r2SCAN+rVV10 predicts that cubic InOSr3 (Pm-3m) has a site magnetic moment (max.) of 0.25 μ_B, a magnetization of 0.00 T, a Fermi-level spin polarization magnitude of 0.00 % and a FM stabilisation energy against the most favourable competing order of -11 meV per magnetic atom. HSE06 predicts that trigonal C36CuSi35 (P3m1) has a computed band-gap energy of 0.92 eV. r²SCAN gives O at an interstitial site (O_i) in hexagonal close-packed Ni an interstitial oxygen binding energy of 0.27 eV, a lattice volume expansion due to a single oxygen interstitial of 10.0 Å³ and a change in total magnetization of the cell upon insertion of one O atom of 0.63 μ_B. r²SCAN gives the tetragonal NTiV (110) surface (P4/nmm) a WF of 4.03 eV. r2SCAN+rVV10 gives Cu2InAlS4 (I-4) a cell volume per atom of 19.5 Å^3/atom. r²SCAN gives monoclinic O9S2Zn3 (P21/m) an electronic dielectric permittivity ε_el (r2SCAN meta-GGA) of 2.81. r2SCAN+rVV10 predicts that orthorhombic ClO3STb (Pnma) has a formation enthalpy of -2.44 eV/atom. r2SCAN+D4 predicts that monoclinic AgC6O2N2H5S (P21/c) has a mass per unit volume of 2.62 g/cm³ and a formation energy ΔE_cp relative to the most competing phases of 278 meV atom⁻¹. r²SCAN predicts that Fe2Co5Ni5 (C2/m) has a modulus of elasticity in shear of 85 GPa and a Young's modulus (Y) of 226 GPa. HSEsol predicts that monoclinic Ag2GeHgSTe3 (Cm) has a computed band-gap energy of 0.51 eV. r2SCAN+D4 gives monoclinic SSeSi (P21/c) a formation enthalpy of -0.63 eV/atom. DD-RSH-CAM predicts that 2H-CSi (P63mc) has a computed DD-RSH-CAM minimum direct gap minus fundamental gap of 1.85 eV. r²SCAN predicts that the (10-2) surface of TiTaN (P2/m) has a WF of 4.19 eV. r²SCAN predicts that orthorhombic C4Nb3Sc (Cmmm) has a cell volume per atom of 11.4 Å^3/atom. PBEsol gives the monoclinic HfN4Sc5 (001) surface (C2/m) a WF of 3.51 eV. r²SCAN gives the trigonal Ca4O9Ta2 (10-12) surface (P-3c1) an ionization potential (semilocal DFT) of 5.88 eV and an electron affinity at the semilocal level of 0.76 eV. PBEsol gives orthorhombic AlHoTc (Imma) a K_0 of 131 GPa. r2SCAN+U+rVV10 predicts that triclinic Cu2O7PV (P-1) has a cell volume per atom of 11.9 Å^3/atom. HSE06, of the electrons alone, at long wavelengths predicts that monoclinic O11Pr2Te4 (C2/c) has a Δn of 0.251 and a refractive index (RI) of 1.981. r²SCAN predicts that the rhombohedral B3Mo (10-14) surface (R-3m) has a WF of 4.87 eV. r²SCAN gives Ca2Ge3O8 (C2/m) an elongation of the Wulff polyhedron of 1.31, a Wulff shape flatness of 1.023, an area fraction of the dominant facet family in the Wulff shape of 37 %, a weighted surface energy of the Wulff shape of 0.95 J/m^2, a formation energy ΔE_f for a 5 nm crystallite of -2.274 eV/atom and a Wulff shape sphericity Ψ of 0.92. the study of doping limits (r2SCAN, against HSE06's band edges) predicts that AlSb has an n-type doping limit below the CBM of -0.04 eV and a p-type Fermi-level pinning energy above the valence-band maximum of -0.58 eV. r²SCAN gives layered alpha-AlLiO2 a cell volume per atom of 8.0 Å^3/atom. In experiments on AlLiO2 (P41212), the volume is 10.43 Å³/atom (345 K, diffraction). r2SCANh predicts that triclinic C16HfO48Ti7 (P-1) has a total magnetic moment per atom of 0.00 μB/atom.